Computed values

According to r2SCAN, Sc2O3 (space group C2/m) (-3.6% uniaxial strain along [001]) has a volume of 11.9 Å³/atom. Experiment gives unstrained Sc2O3 (Ia-3) a volume of 11.96 Å³/atom (diffraction).